Simulation summary

1. CoRaNaH6 [#216]: hybrid DFT (HSE06) computed direct band gap 4.41 eV
2. GaBa2SbS5 [#62]: hybrid DFT (HSE06) computed direct band gap 3.06 eV
3. Ti2ZrS6 [#12]: hybrid DFT (HSE06) computed direct band gap 1.25 eV
4. Na3Ti2ReO9 [P21/c], no spin: DFT (r2SCAN) computed direct band gap 1.78 eV
5. orthorhombic Cu5CsS3: hybrid DFT (HSE06) computed direct band gap 1.23 eV [observed: band gap = 1.41 eV (UV-vis diffuse reflectance)]
6. KAlF4 [Ima2]: hybrid DFT (HSE06) computed direct band gap 9.41 eV
7. orthorhombic CdP2: hybrid DFT (HSE06) computed direct band gap 2.42 eV, ρ 4.11 g/cm³, energy relative to competing phases -58 meV per atom [observed: density = 4.19 g/cm³ (α, single crystal, directly measured density); CdP2 (P43212): band gap = 2.02 eV (single crystal, 293 K)]
8. NaCON [#167]: hybrid DFT (HSE06) computed direct band gap 6.32 eV [observed: optical gap = 5.06 eV (powder, UV/Vis absorption edge)]
9. LiTa(BO3)2 [R-3]: hybrid DFT (HSE06) computed direct band gap 5.78 eV
10. Sn2CsBr5 [#140]: hybrid DFT (HSE06) computed direct band gap 3.30 eV, computed E_g (with SOC) 3.02 eV [observed: optical gap = 3.3 eV (powder, diffuse reflectance), band gap = 3.3 eV (powder, diffuse reflectance)]
11. ScBO3 [#36]: DFT (r2SCAN) computed direct band gap 4.93 eV
12. Sr2NH [#166]: hybrid DFT (HSE06) computed direct band gap 2.77 eV, ρ 3.99 g/cm³, energy relative to competing phases -22 meV per atom
13. Cs3P11 [#155]: hybrid DFT (HSE06) computed direct band gap 2.66 eV
14. RhNaCs2F6 [#225]: hybrid DFT (HSE06) computed direct band gap 4.43 eV
15. SrNaBO3 [#62]: hybrid DFT (HSE06) computed direct band gap 5.93 eV, ρ 3.84 g/cm³, energy relative to competing phases 8 meV per atom [observed: SrNaBO3 (P21/c): density = 3.824 g/cm³ (X-ray density, powder X-ray diffraction)]
16. VNa3OS3 [#36]: r²SCAN+rVV10 computed direct band gap 2.22 eV
17. Cd(HCO2)2 [#58]: hybrid DFT (HSE06) computed direct band gap 6.04 eV
18. AlCuSi2As4 [#82]: hybrid DFT (HSE06) computed direct band gap 1.41 eV
19. Cd2Mg2KAs3 [#115]: hybrid DFT (HSE06) computed direct band gap 1.17 eV
20. ThSi2As4 [Cccm]: hybrid DFT (HSE06) computed direct band gap 0.74 eV
21. GaNH3F3 [#39]: hybrid DFT (HSE06) computed direct band gap 7.77 eV
22. ZnNiC4N4 [#132]: DFT (r2SCAN) computed direct band gap 3.53 eV
23. CaGe3Te4 [R3m]: hybrid DFT (HSE06) computed direct band gap 1.22 eV
24. YAgSe2 [R-3m]: hybrid DFT (HSE06) computed direct band gap 3.03 eV, ρ 6.07 g/cm³ [observed: YAgSe2 (orthorhombic, AgErSe2 type, P212121): density = 5.79 g/cm³ (X-ray density)]